First-principles data

formula & symmetry & system & theory & remark & result & expt. \\
\hline
YSc2InN4 & I4/mmm & [110]–[001] shear strain: +4.5% & GGA-PBEsol & - & lowest optical phonon frequency at Γ (imaginary shown as negative) 108.2 cm^-1 & - \\
Hf4Mo2BN & P-3m1 & at 16 GPa & PET-OMAD-S (machine-learned potential) & - & average volume per atom 14.4 Å³ per atom & - \\
InN & F-43m & - & AM05 & - & average volume per atom 15.8 Å³ per atom & InN (P63mc): volume 15.39 Å³/atom (diffraction) \\
Zr2Ta5C7 & C2/m & +0.8% uniaxial strain along [001] & GGA-PBEsol & - & longest center-to-vertex distance in the Zr coordination polyhedron 2.295 Å; ⟨ε⊥⟩ -0.157 % & - \\
anatase TiO2 & I4_1/amd & - & GGA-PBE & - & calculated energy band gap 2.17 eV & band gap 3.26 eV (anatase) \\
W2MoReS8 & P3m1 & [1-100]–[0001] shear strain: +3% & r2SCAN+D3(BJ) & - & calculated energy band gap 0.00 eV & - \\
Na2LaYO4 & C2/m & - & r²SCAN & - & average volume per atom 14.9 Å³ per atom & - \\
AgCrSeTe & R3m & under biaxial strain of +3% in the (0001) plane & GGA-PBE & - & max. atomic spin moment ms 2.814 μ_B & - \\
W3Mo3Co7 & R3m & uniaxial [0001] strain of +2% & GGA-PBEsol & - & average volume per atom 12.5 Å³ per atom & - \\
ordered Mg0.25Zn0.75O & Amm2 & uniaxial [100] strain of +1% & rigid-ion Morse (force field) & - & E_strained − E_unstrained 0.355 meV per atom; uniaxial stress (tension positive) 0.915 GPa & - \\
L12 ZnPt3 & Pm-3m & using the MnPt3 cell parameters & GGA-PBEsol & - & average nearest-neighbour interatomic distance 2.738 Å; average nearest-neighbor distance at the 12-coordinate Zn site 2.738 Å & - \\
cubic LaAlO3 & - & uniaxial [110] strain of -2% & GGA-PBE & doubtful & directionally averaged hole effective mass (harmonic mean) 0.923 m₀ & - \\
ScGaAl2N4 & Pm & +5.4% shear strain between [001] and [010] & PET-OMAD-S (machine-learned potential) & - & E_strained − E_unstrained 7.400 meV per atom; σ_shear 3.803 GPa & - \\
WO2Se & P4/mmm & - & SCAN & doubtful: it includes the strain energy of another functional's geometry & ΔHf -1.40 eV/atom & - \\
Cu2GeTe3 & Imm2 & under biaxial strain of +2% in the (100) plane, other dimensions fixed & GGA-PBE & - & density of electronic states g(E) within roughly 0.2 eV on either side of the Fermi level 0.198 states/eV per atom & - \\
Cr3MoO12 & R-3 & - & PET-OMAD-S (machine-learned potential) & - & average volume per atom 10.9 Å³ per atom & - \\